| Formula | Symmetry | System | Method | Remark | Result | experiment |
|---|---|---|---|---|---|---|
| Si2SeCTe5 | #156 | - | optB88-vdW | - | density of states within about 0.2 eV of the Fermi level 0.117 states/eV per atom | - |
| Si3CGe2 | #156 | biaxial ε∥ = -1.5%, (0001) plane | DFT (r2SCAN) | - | density of states within about 0.2 eV of the Fermi level 0.125 states/eV per atom | - |
| hexagonal Ni2In | P63/mmc | - | optB88-vdW | doubtful | density of states within about 0.2 eV of the Fermi level 0.606 states/eV per atom | - |
| TaWC2 | Pmm2 | - | AM05 | - | density of states within about 0.2 eV of the Fermi level 0.626 states/eV per atom; mean Fermi velocity 3.654 10⁵ m/s | - |
| SnP | P-3m1 | - | DFT-PBEsol | - | density of states within about 0.2 eV of the Fermi level 0.217 states/eV per atom; mean Fermi velocity 4.922 10⁵ m/s; shear modulus (Hill average) 17.61 GPa; Young's modulus (Hill average) 47.18 GPa; elastic constant C11 68.05 GPa; elastic constant C12 39.48 GPa | - |
| rock-salt yttrium bismuthide | #225 | - | DFT (LDA) | - | density of states within about 0.2 eV of the Fermi level 0.152 states/eV per atom; mean Fermi velocity 7.549 10⁵ m/s | - |
| ordered Ta0.25Nb0.75N | #187 | -0.75% uniaxial strain parallel to [0001] | DFT-PBEsol | - | density of states within about 0.2 eV of the Fermi level 0.098 states/eV per atom; energy relative to the unstrained cell 1.562 meV/atom; uniaxial stress, positive in tension -5.878 GPa | - |
| fluorite-type nickel disilicide | - | - | DFT (LDA) | - | density of states within about 0.2 eV of the Fermi level 0.291 states/eV per atom; mean Fermi velocity 6.632 10⁵ m/s | - |
| VPtTe4 | P2/m | +3% biaxial strain in the (100) plane, other dimensions held | PBE+D3(BJ) | - | density of states within about 0.2 eV of the Fermi level 0.685 states/eV per atom; spin polarisation near the Fermi level 53.14 %; largest spin moment on one atom 1.607 μB; mean in-plane stress, positive in tension 3.686 GPa | - |
| ordered Zr0.5Ti0.5N | #166 | - | DFT (r2SCAN) | - | density of states within about 0.2 eV of the Fermi level 0.393 states/eV per atom; mean Fermi velocity 6.746 10⁵ m/s; energy relative to the P-6m2 structure -93.95 meV/atom | - |
| Ge5Sn3 | Amm2 | at 5 GPa | SCAN | doubtful | density of states within about 0.2 eV of the Fermi level 0.051 states/eV per atom | - |
| simple cubic tin | - | - | DFT (LDA) | - | density of states within about 0.2 eV of the Fermi level 0.555 states/eV per atom; mean Fermi velocity 13.52 10⁵ m/s | - |
| Nb2CoCuSn2 | P3m1 | +1.5% uniaxial strain along [1-100] | DFT-PBE | - | density of states within about 0.2 eV of the Fermi level 0.852 states/eV per atom; energy relative to the unstrained cell 1.446 meV/atom; uniaxial stress, positive in tension 1.498 GPa | - |
| ordered Sb2SeS0.5Te1.5 | #8 | (010)-plane biaxial strain: +4.5%, cell clamped out of plane | PBEsol+D3(BJ) | doubtful: the average over energy may be far from the value at the Fermi level itself, and can even change the other way | density of states within about 0.2 eV of the Fermi level 0.202 states/eV per atom | - |
| PdMoSe4 | P2/m | on the lattice of PtMoSe4 | DFT (r2SCAN) | - | density of states within about 0.2 eV of the Fermi level 0.602 states/eV per atom | - |
| CsCl-type YZn | - | - | DFT-PBEsol | - | density of states within about 0.2 eV of the Fermi level 1.161 states/eV per atom; shear modulus (Hill average) 34.41 GPa; Young's modulus (Hill average) 87.91 GPa; elastic constant C11 94.86 GPa; elastic constant C12 51.28 GPa; elastic constant C44 46.74 GPa | C11 94 GPa, C12 46.5 GPa (single crystal, single-crystal measurement), C44 47.3 GPa (single crystal, single-crystal measurement) |
| Al2NAs | #156 | - | WC | - | density of states within about 0.2 eV of the Fermi level 0.113 states/eV per atom | - |
| RuMoN2 | #166 | under an applied pressure of 8 GPa | DFT-PBEsol | - | density of states within about 0.2 eV of the Fermi level 0.652 states/eV per atom; mean Fermi velocity 4.878 10⁵ m/s | - |
| La3Ni2B2N3 | #139 | - | rSCAN | - | density of states within about 0.2 eV of the Fermi level 0.352 states/eV per atom | - |
| CaMnBi2 | #129 | biaxial ε∥ = +1.2%, (100) plane | DFT-PBEsol | - | density of states within about 0.2 eV of the Fermi level 0.345 states/eV per atom; largest spin moment on one atom 3.654 μB; mean in-plane stress, positive in tension 0.669 GPa | unstrained CaMnBi2 (P4/nmm): ordered moment 3.68 μB (single crystal, for Mn, 50 K, single-crystal neutron diffraction) |
| InBP2 | P-3m1 | - | r2SCAN+rVV10 | - | density of states within about 0.2 eV of the Fermi level 0.323 states/eV per atom | - |
| AuSn | #194 | same cell size and shape as PtSn | PW91 | - | density of states within about 0.2 eV of the Fermi level 0.308 states/eV per atom; mean Fermi velocity 11.61 10⁵ m/s | - |
| HfNb2TiSi4 | Pmmm | at 10 GPa | DFT-PBEsol | - | density of states within about 0.2 eV of the Fermi level 0.487 states/eV per atom | - |
| 1T-chromium disulfide | - | uniaxially strained by +2.4% along [1-100], zero transverse strain | DFT (LDA) | - | density of states within about 0.2 eV of the Fermi level 0.682 states/eV per atom; mean Fermi velocity 2.643 10⁵ m/s; spin polarisation near the Fermi level 84.53 %; largest spin moment on one atom 2.211 μB | - |